{"compound": "Hf2Co21B6", "space_group": "Fm-3m", "method": "SevenNet-0 (machine-learned potential)", "mean atomic volume [Å^3/atom]": 10.2}
{"compound": "NiPt3Ge2Si2", "space_group": "Pm", "method": "vdW-DF-cx", "mean atomic volume [Å^3/atom]": 15.2}
{"compound": "Lu3Co11B4", "space_group": "P6/mmm", "method": "PBE", "mean atomic volume [Å^3/atom]": 11.5}
{"compound": "olivine-type Mg2SnS4", "system": "uniaxial strain ∥ [010]: +1.2%", "method": "PBE", "mean atomic volume [Å^3/atom]": 22.4}
{"compound": "LiTaO3", "space_group": "R-3c", "system": "+1.5% equibiaxial strain in (0001)", "measured": "unstrained LiTaO3 (R3c): volume = 10.56 Å³/atom (diffraction)", "method": "PET-OMat-S+D3(BJ) (machine-learned potential)", "mean atomic volume [Å^3/atom]": 10.9}
{"compound": "Cu", "space_group": "I4/mmm", "measured": "Cu (Fm-3m): volume = 11.83 Å³/atom (diffraction)", "method": "GFN1-xTB (tight binding)", "mean atomic volume [Å^3/atom]": 14.1}
{"compound": "Cu3TaAs2I2", "space_group": "Cc", "method": "PBEsol", "mean atomic volume [Å^3/atom]": 23.8}
{"compound": "8H-ZnS", "system": "-1.5% equibiaxial strain in (0001)", "measured": "unstrained ZnS (8-layer polytype, P63mc): volume = 19.71 Å³/atom (diffraction)", "method": "PBEsol", "mean atomic volume [Å^3/atom]": 18.8}
{"compound": "D022 TiAl3", "space_group": "I4/mmm", "system": "-3% biaxial strain in the (001) plane", "method": "MACE-MPA-0 (machine-learned potential)", "mean atomic volume [Å^3/atom]": 14.9}
{"compound": "NaNbSe2", "space_group": "P63/mmc", "measured": "volume = 20.10 Å³/atom (diffraction)", "method": "MACE-MPA-0 (machine-learned potential)", "mean atomic volume [Å^3/atom]": 20.8}
{"compound": "InGaNAs", "space_group": "P3m1", "system": "uniaxial strain ∥ [0001]: +1%", "method": "PBE+D3(BJ)", "mean atomic volume [Å^3/atom]": 19.4}
{"compound": "Sc2AlN3", "space_group": "P-3m1", "system": "uniaxial strain ∥ [11-20]: +1%", "method": "PET-MAD-S 1.6 (machine-learned potential)", "mean atomic volume [Å^3/atom]": 10.3}
{"compound": "Tl2Te5", "space_group": "I4/m", "method": "SCAN", "mean atomic volume [Å^3/atom]": 35.6}
{"compound": "Zn2SSe", "space_group": "P3m1", "system": "-1.6% equibiaxial strain in (0001)", "method": "r2SCAN", "mean atomic volume [Å^3/atom]": 20.6}
{"compound": "HfMoO5", "space_group": "I4mm", "method": "MACE-MPA-0 (machine-learned potential)", "mean atomic volume [Å^3/atom]": 19.5}
{"compound": "Cs2PdCl6", "space_group": "Fm-3m", "method": "PET-OMAD-S (machine-learned potential)", "mean atomic volume [Å^3/atom]": 29.2}